Simulation summary

Calculations on the magnesium vanadium nitride Mg₂VN₃ (Cmc2₁, orthorhombic) with r²SCAN yield a calculated smallest direct band-gap energy Eg,dir of 2.52 eV. With HSE, we obtain for the calcium bismuth bromide Ca₂BiBr (R-3m, rhombohedral) a calculated smallest direct band-gap energy Eg,dir of 1.08 eV. Calculations on vacancy-ordered double perovskite potassium hexachlorotitanate(IV) with HSE yield a calculated smallest direct band-gap energy Eg,dir of 3.41 eV. Calculations on Mg₂PN₃ (Cmc2₁, orthorhombic) with r²SCAN yield a calculated smallest direct band-gap energy Eg,dir of 5.02 eV. In the lab, CuAlS2 (I-42d) shows a band gap of 3.5 eV (chalcopyrite). With HSE, we obtain for chalcopyrite CuAlS2 (I-42d) a calculated smallest direct band-gap energy Eg,dir of 3.16 eV. In experiments on Cs2SnCl6 (Fm-3m), the optical gap is 4.89 eV (powder, diffuse reflectance). Calculations on vacancy-ordered double perovskite cesium chlorostannate (Fm-3m, cubic) with HSE yield a calculated smallest direct band-gap energy Eg,dir of 3.94 eV. In the lab, CuGaSe2 (I-42d) shows a band gap of 1.68 eV (chalcopyrite). Calculations on chalcopyrite CuGaSe2 (I-42d) with HSE yield a calculated smallest direct band-gap energy Eg,dir of 1.35 eV. With HSE, we obtain for Ca₂PI (R-3m, rhombohedral) a calculated smallest direct band-gap energy Eg,dir of 2.68 eV. With HSE, we obtain for Sr2SbCl (R-3m) a calculated smallest direct band-gap energy Eg,dir of 1.61 eV. When AgGaS2 (I-42d) is measured, the band gap is 2.7 eV (77 K, photoluminescence excitation). With HSE, we obtain for chalcopyrite AgGaS2 (I-42d) a calculated smallest direct band-gap energy Eg,dir of 2.25 eV. Calculations on BeGa2S4 (I-42m) with r²SCAN yield a calculated smallest direct band-gap energy Eg,dir of 2.79 eV.